DFT results

crystal & space group & system & measured & functional & V/N [Å^3/atom] \\
\hline
ordered MgS0.375Se0.375Te0.25 & P3m1, trigonal & - & - & LDA & 25.5 \\
LiYInP2 & Pmmm, orthorhombic & - & - & PBEsol & 18.6 \\
TaNbVSi6 & P2, monoclinic & - & - & PBE & 14.1 \\
WC-type molybdenum monophosphide & - & - & volume = 14.35 Å³/atom (diffraction) & PET-MAD-S 1.6 (machine-learned potential) & 14.4 \\
zinc-blende magnesium telluride & - & - & MgTe (P63mc): volume = 32.42 Å³/atom (diffraction) & PBE & 34.5 \\
LiSbTe2 & P-3m1, trigonal & - & - & MACE-MPA-0 (machine-learned potential) & 28.7 \\
cubic diamond (carbon) & - & P = 2 GPa & C (Fd-3m) at ambient pressure: volume = 5.67 Å³/atom (diffraction) & SCC-DFTB (tight binding) & 5.6 \\
SrFe2ZrO6 & P4/mmm & at 4 GPa & - & MACE-MPA-0 (machine-learned potential) & 11.4 \\
MgSn2O3 & P21/m & -1.2% uniaxial strain along [010] & - & PBE+D3(BJ) & 17.1 \\
Hf2CN & P4/mmm, tetragonal & - & - & AM05 & 11.8 \\
SiO2 & C2/c & - & volume = 17.22 Å³/atom (diffraction) & Tersoff (force field) & 16.0 \\
Be3MgO4 & I-42m & - & - & MACE-MPA-0 (machine-learned potential) & 8.2 \\
TiMo2Al & Fm-3m, cubic & - & - & PBEsol & 15.1 \\
cubic zirconium(III) nitride & - & - & volume = 11.99 Å³/atom (diffraction) & PW91 & 12.2 \\
wurtzite BeTe & P63mc & - & - & PBEsol & 22.1 \\
Ga4Te2SeS & P3m1 & - & - & LDA & 25.7 \\
NbRuCo2 & Pmm2, orthorhombic & [100] axis strained uniaxially by -0.5% & - & PET-OMat-S (machine-learned potential) & 13.1 \\
ZrSi (zirconium monosilicide) & F-43m, cubic & P = 12 GPa & ZrSi (Cmcm) at ambient pressure: volume = 17.49 Å³/atom (diffraction) & LDA & 23.0 \\
Mg2TiGeO6 & R3, rhombohedral & [0001] axis strained uniaxially by +1% & - & MACE-MPA-0+D3(BJ) (machine-learned potential) & 10.2 \\
Ti2W2VN5 & I4mm, tetragonal & - & - & PET-OMat-S (machine-learned potential) & 9.8 \\
cubic perovskite lead metastannate & Pm-3m, cubic & P = 5 GPa & PbSnO3 (Fd-3m) at ambient pressure: volume = 15.39 Å³/atom (diffraction) & SevenNet-l3i5 (machine-learned potential) & 13.6 \\
Mg2Co & P6222 & - & - & MACE-MPA-0 (machine-learned potential) & 17.2 \\
AuIn3 & P63/mmc, hexagonal & - & - & r²SCAN & 26.7 \\
Nb3W3C5 & Cm & +1.6% uniaxial strain along [100] & - & PET-OMat-S (machine-learned potential) & 11.9 \\